With r²SCAN, we obtain for an atomically thin sheet of Ge2BiSb3Te8 a unit-cell edge length a of 4.260 Å, a b lattice parameter of 7.386 Å, a mean NN distance of 2.954 Å, a thickness between the outermost atoms of 11.26 Å, a shortest Bi–neighbor distance in the first coordination shell of 3.085 Å and a maximum first-shell bond length around bismuth of 3.200 Å.

Calculations on ZrSiO4 in P2, no. 3 with r²SCAN yield a static dielectric constant of 6.4. Measurements on ZrSiO4 (phase not stated) find a static permittivity of 12 (293 K).

Calculations on Zn2MgCdSe4 in P-42m, no. 111 (+2.4% equibiaxial strain in (110), other strain components zero) with PET-OMat-S (machine-learned potential) yield an E(ε) − E(0) of 10.50 meV/atom and a mean in-plane normal stress in the tension-positive convention of 2.553 GPa.

With vdW-DF, we obtain for AlInO3 in R3m, no. 160 a reciprocal of the direction-averaged inverse hole effective mass of 2.574 m₀.

Calculations on In3AlSb4 in Cm (Cm order with 33% unlike pairs) with GGA-PBEsol yield a mean atomic volume of 33.1 Å3/atom.

With GFN1-xTB (tight binding), we obtain for an atomically thin sheet of PtSe2 (uniaxial ΔL/L_0 = -0.5% along the in-plane direction orthogonal to a shortest lattice vector) (remark: doubtful) a m_e* of 0.44 m₀.

Calculations on a sheet of WS2 with HSE06+SOC yield a computed bandgap energy of 2.22 eV.

With GGA-PBE, we obtain for NbN in I41md, no. 109 a computed bandgap energy of 0.27 eV. Measurements on NbN (Fm-3m) find a band gap of 0 eV (a metal, no gap).

With SCAN, we obtain for Ti2Sc3N3O4 in I-4m2, no. 119 (remark: doubtful: it includes the strain energy of another functional's geometry) a heat of formation of -2.50 eV per atom.

Calculations on NiCoRu2Si8 in P2/m, no. 10 with r²SCAN yield a heat of formation of -0.33 eV per atom.

With GGA-PBEsol, we obtain for In4Ag3Sb in Pm, no. 6 a mean atomic volume of 22.9 Å3/atom.

Calculations on PbSn2In3Li2 in Pmmm, no. 47 ((001) in-plane biaxial strain of -0.75%) with GGA-PBE yield a DOS at E_F of 0.435 states/eV per atom and a mean in-plane normal stress in the tension-positive convention of -0.387 GPa.

Calculations on TiHfSr2O6 in Amm2, no. 38 ((001) in-plane biaxial strain of -1%) with GGA-PBEsol yield a mean atomic volume of 12.8 Å3/atom.

With PET-OMAD-S (machine-learned potential), we obtain for TaNbP2 in Imm2 a shear modulus (VRH average) of 100.2 GPa and a VRH Young's modulus of 255.4 GPa.

With LDA, we obtain for pyrite-type ZnSe2 a shear modulus (VRH average) of 32.98 GPa, a VRH Young's modulus of 86.28 GPa, an elastic modulus C11 of 105.7 GPa, an elastic modulus C12 of 59.60 GPa and an elastic modulus C44 of 41.95 GPa.

With PET-OMat-S (machine-learned potential), we obtain for HgCdSSe in Pmm2, no. 25 (+3.6% equibiaxial strain in (001), other strain components zero) an E(ε) − E(0) of 20.58 meV/atom and a mean in-plane normal stress in the tension-positive convention of 2.978 GPa.